NbN (space group I4<sub>1</sub>md), +2.4% biaxial strain in the (001) plane | PBEsol (remark: without LO-TO splitting) | highest zone-center phonon frequency 573 cm⁻¹
Ga<sub>3</sub>In<sub>2</sub>AsSb<sub>4</sub> (space group Imm2) | HSE06 | computed smallest direct gap 0.281 eV
monoclinic Ga<sub>2</sub>O<sub>3</sub>, -1.5% biaxial strain in the (010) plane | r²SCAN | static dielectric constant 11 [experimental value: unstrained Ga2O3 (β, monoclinic, C2/m): static permittivity 10]
GeO (space group Pca2<sub>1</sub>) | LDA | formation energy -1.4 eV per atom [experimental value: GeO (phase not stated): formation enthalpy -250 kJ/mol, or -1.3 eV/atom (298 K)]
AlSc<sub>3</sub>N<sub>4</sub> (space group I4/mmm) | LAK | computed band gap 1.0 eV
CaScLi2Ga2 (space group P-3m1), +1.5% biaxial strain in the (0001) plane | r²SCAN | strain normal to the (0001) plane -0.633 %
Hg<sub>3</sub>Cd<sub>3</sub>S<sub>4</sub>Se<sub>2</sub> (space group P3m1) | MACE-MPA-0 (machine-learned potential) | bulk modulus 45 GPa
Co2NiSn3 (space group C2/m), on the lattice of Co2NiAl3 | PET-OMat-S (machine-learned potential) (remark: without LO-TO splitting) | highest zone-center phonon frequency 357 cm⁻¹
CaBaAs<sub>2</sub> (space group P-6m2) | PET-OMAD-S (machine-learned potential) | lowest optical phonon at the zone centre (negative if imaginary) 95.24 cm⁻¹
AuAlTe2 (space group R-3m) | HSE06 | computed band gap 0.9 eV
GaHgCdAgTe<sub>4</sub> (space group I-4) | r²SCAN | hole mass (harmonic mean over directions) 0.153 m_e | highest zone-centre vibration of the computed cell 192.9 cm⁻¹ | energy of mixing from AgCd2GaTe4 and AgHg2GaTe4 in the I-42m structure 1.055 meV/atom
TaSiGe (space group P3212) | HSE06 | lowest optical phonon at the zone centre (negative if imaginary) 94.72 cm⁻¹
MoTa<sub>2</sub>NbB<sub>4</sub> (space group Amm2) | PBEsol | elastic Debye temperature 651.0 K
PbHf<sub>2</sub>Sr<sub>3</sub>O<sub>9</sub> (space group P-3m1) | HSE06 | volume 14 Å³ per atom
NbPd6Sn (space group P4/mmm) | r²SCAN | resistivity from phonons at 300 K (in the basal plane) 37.76 μΩ cm | resistivity from phonons at 300 K (along c) 34.17 μΩ cm | electron-phonon coupling constant λ 0.304 | electrons' mean free path at 300 K 6.299 nm
TiZrTe<sub>4</sub>Br<sub>4</sub> (space group C2) | MACE-MPA-0+D3(BJ) (machine-learned potential) | shear modulus (Hill average) 12.81 GPa | Young's modulus (Hill average) 32.50 GPa | Poisson's ratio (Hill average) 0.268
Bi<sub>4</sub>Y<sub>4</sub>GdLa<sub>3</sub> (space group C2/m) | r²SCAN | density of states within about 0.4 eV of the Fermi level 0.730 states/eV per atom | spin polarisation near the Fermi level -2.34 % | largest spin moment on one atom 7.674 μB | energy of mixing from LaYBi and GdYBi in the I4/mmm structure 5.26 meV/atom
CaInLaGa (space group F-43m) | PBEsol+D3 | lowest optical phonon at the zone centre (negative if imaginary) 99.17 cm⁻¹
Cd<sub>5</sub>CaP<sub>4</sub> (space group P-3m1), on the lattice of CaMg5P4 | LDA | density of states within about 0.2 eV of the Fermi level 0.105 states/eV per atom
AlHf<sub>4</sub>C<sub>2</sub>As (space group P-6m2) | PBEsol | lowest optical phonon at the zone centre (negative if imaginary) 64.01 cm⁻¹ | resistivity from phonons at 300 K (in the basal plane) 21.53 μΩ cm | resistivity from phonons at 300 K (along c) 54.59 μΩ cm | electron-phonon coupling constant λ 0.393 | electrons' mean free path at 300 K 6.061 nm
RbCO<sub>3</sub> (space group R-3c) | HISS | shear modulus (Hill average) 4.72 GPa | Young's modulus (Hill average) 12.78 GPa | elastic constant C11 26.33 GPa | elastic constant C12 11.50 GPa | elastic constant C13 12.03 GPa | elastic constant C33 14.33 GPa
TaTiSi (space group P4/nmm) | PET-OMat-S (machine-learned potential) (remark: doubtful: the cell is unstable against strain in DFT) | elastic constant C11 177.0 GPa | elastic constant C12 182.3 GPa | elastic constant C13 82.68 GPa | elastic constant C33 316.3 GPa | elastic constant C44 58.99 GPa
InAlGaB<sub>2</sub>N<sub>5</sub> (space group Cm), -0.8% biaxial strain in the (001) plane | HSE06 | computed band gap 3.2 eV
SnCuPd<sub>2</sub> (space group I4/mmm) | WC | density of states within about 0.2 eV of the Fermi level 0.454 states/eV per atom | mean Fermi velocity 6.856 10⁵ m/s
Sr<sub>3</sub>SiO (space group Imma) | LDA | formation energy -1.5 eV per atom
PtSrSi<sub>3</sub> (space group Fmm2) | r²SCAN | density of states within about 0.4 eV of the Fermi level 0.287 states/eV per atom | highest zone-centre vibration of the computed cell 392.4 cm⁻¹
Bi<sub>2</sub>TeO<sub>6</sub> (space group Ccce), on the lattice of Bi2SeO6 | r²SCAN | lowest optical phonon at the zone centre (negative if imaginary) -58.67 cm⁻¹ | mean electronic relative permittivity 5.503 | long-wavelength refractive index (mean over directions) 2.346
hexagonal close-packed Lu | rev-vdW-DF2 | volume 28 Å³ per atom [experimental value: volume 29.50 Å³/atom (diffraction)]
Mg<sub>7</sub>Se<sub>2</sub>Te<sub>5</sub> (space group R3m), +5.4% shear strain between [11-20] and [0001] | HSE06 | mean distance to the nearest neighbour 2.693 Å | shortest distance from Mg to its first shell of neighbours 2.577 Å | longest distance from Mg to its first shell of neighbours 2.797 Å
AlInCu<sub>6</sub> (space group P-6m2) | HSE06 | density of states within about 0.2 eV of the Fermi level 0.278 states/eV per atom
AuCaAs (space group Amm2) | AM05 | density of states within about 0.4 eV of the Fermi level 0.266 states/eV per atom
Cd<sub>2</sub>SSe (space group I4<sub>1</sub>/amd) | r²SCAN | volume 22 Å³ per atom